First-principles data

WC gives C12H30I4N2 [C2/m] (remark: doubtful: it relaxed to a cell whose proportions differ from the given one's by over 8%) a mean atomic volume of 11.9 Å³/atom. Measurements on C12H30I4N2 (C2/m) find a volume of 11.72 Å³/atom (295 K, diffraction).